ThFe2 (space group #227), at 9 GPa
functional: MACE-MPA-0 (machine-learned potential)
volume per atom: 15.8 A^3/atom
experimental value: ThFe2 (I4/mmm) at ambient pressure: volume = 26.69 Å³/atom (diffraction)

La2RuAlO6 (space group P4/mmm)
functional: SevenNet-l3i5 (machine-learned potential)
volume per atom: 12.0 A^3/atom

MgCdIn4O8 (space group F-43m), -2% uniaxial strain along [110]
functional: PBEsol
volume per atom: 13.3 A^3/atom

vacancy-ordered double perovskite Cs2TeCl6
functional: LDA
volume per atom: 28.7 A^3/atom
experimental value: volume = 31.69 Å³/atom (diffraction)

CoPtPdNi (space group #65), +1.5% uniaxial strain along [001]
functional: EAM (force field)
volume per atom: 12.9 A^3/atom

InGaO3 II
functional: r²SCAN
volume per atom: 11.6 A^3/atom
experimental value: volume = 11.42 Å³/atom (diffraction)

InAlPSb (space group #25)
functional: PBEsol
volume per atom: 27.0 A^3/atom

PbSnO3 (space group #99)
functional: vdW-DF-cx
volume per atom: 14.2 A^3/atom
experimental value: PbSnO3 (Fd-3m): volume = 15.39 Å³/atom (diffraction)

ZrTiO4 (space group #119), -3% biaxial strain in the (001) plane
functional: PBE
volume per atom: 12.9 A^3/atom

Zr2HfTaGe4 (space group Pmmm)
functional: PBE
volume per atom: 18.6 A^3/atom

WMoSe4 (space group #187), -2.25% uniaxial strain along [0001]
functional: LDA
volume per atom: 19.0 A^3/atom

rhombohedral Bi (space group R-3m)
functional: PBE
volume per atom: 36.8 A^3/atom
experimental value: volume = 35.07 Å³/atom (78 K, diffraction)

L12 Ni3Fe (space group Pm-3m), +3% biaxial strain in the (001) plane
functional: PBEsol
volume per atom: 10.8 A^3/atom
experimental value: unstrained Ni3Fe (Pm-3m): volume = 11.14 Å³/atom (diffraction)

InN, +3% biaxial strain in the (0001) plane
functional: GFN1-xTB (tight binding)
volume per atom: 18.0 A^3/atom
experimental value: unstrained InN (P63mc): volume = 15.39 Å³/atom (diffraction)

layered Li2MnO3, +1.5% biaxial strain in the (001) plane
functional: LDA
volume per atom: 8.0 A^3/atom
experimental value: unstrained Li2MnO3 (C2/m): volume = 8.24 Å³/atom (diffraction)

CoVO4 (space group Cmmm), -1% biaxial strain in the (010) plane
functional: CHGNet 0.3.0 (machine-learned potential)
volume per atom: 9.7 A^3/atom